formula, symmetry, expt., functional, result
Fr₂CrSe₂, "Ibam, no. 72", -, r2SCAN+rVV10 shifted to the HSE06 gap, refractive index in the long-wavelength limit 2.09; ε_inf 4.36; n at 589 nm 2.29; long-wavelength Δn 0.116; birefringence at 589 nm 0.147; direct absorption edge (α = 1 μm⁻¹) 2.20 eV
CsBaCuBr₄, "P2₁/m, no. 11", -, r2SCAN+rVV10, number of electrons in occupied 5p states per Cs atom 6.0; centre of gravity of the occupied Cs 5p states with respect to the top of the valence band -8.23 eV; number of electrons in occupied 5p states per Ba atom 6.0; centre of gravity of the occupied Ba 5p states with respect to the top of the valence band -12.95 eV; number of electrons in occupied 3d states per Cu atom 9.9; centre of gravity of the occupied Cu 3d states with respect to the top of the valence band -0.73 eV
TaNb₄Al, "C2/m, no. 12", -, DFT (r2SCAN), R(450 nm) 54 %; R(550 nm) 60 %; R(633 nm) 64 %; R(650 nm) 64 %
In2Se3, C2/m, "bulk modulus = 41.7 GPa (beta' (monoclinic, layered), powder, synchrotron XRD in diamond anvil cell)", r2SCAN+rVV10, ∂Eg/∂p -43.6 meV/GPa; calculated derivative of the band gap with respect to ln V 1.87 eV; calculated volume deformation potential of the minimum direct band gap 1.41 eV; bulk modulus of elasticity 42.8 GPa
RhIr₇, "Fm-3m, no. 225", -, DFT (r2SCAN), shortest Ir–Ir bond length 2.71 angstrom; minimum Rh–Ir interatomic distance 2.71 angstrom
Co(H₂SeO₃)₂Cl₂·2H₂O, "P2₁/c, no. 14", -, r2SCAN+U+rVV10, hole eff. mass (5° from [101]) 11 mₑ; hole eff. mass (7° from [10−1]) 23 mₑ
KVO(PO₄), "P2₁2₁2₁, no. 19", -, r2SCAN+U, EFG Vzz (K) -1.59 ×10²¹ V/m²; asymmetry parameter of the electric field gradient at K 0.13; absolute value of the nuclear quadrupole coupling constant of potassium 2.32 MHz; max. NQR freq. (K) 1.16 MHz; EFG Vzz (V) 6.48 ×10²¹ V/m²; asymmetry parameter of the electric field gradient at V 0.14
Y₇In₃N₂, "Cmmm, no. 65", -, DFT (r2SCAN), average partial charge on yttrium by Bader partitioning 1.49 e; average partial charge on indium by Bader partitioning -2.09 e; average partial charge on nitrogen by Bader partitioning -2.07 e
RhPt6In, C2/m, -, DFT (r2SCAN), average partial charge on rhodium by Bader partitioning 0.30 e; average partial charge on platinum by Bader partitioning -0.24 e; average partial charge on indium by Bader partitioning 1.12 e
CuAuTe₂, "I-42d, no. 122", -, hybrid DFT (HSE06), calculated band gap 0.00 eV
HfNi₄Zn₈, "I4/mmm, no. 139", -, DFT (r2SCAN), DOS(EF) 0.49 per eV per atom
LaAg₄Al₈, "I4/mmm, no. 139", -, DFT (r2SCAN), calculated band gap 0.00 eV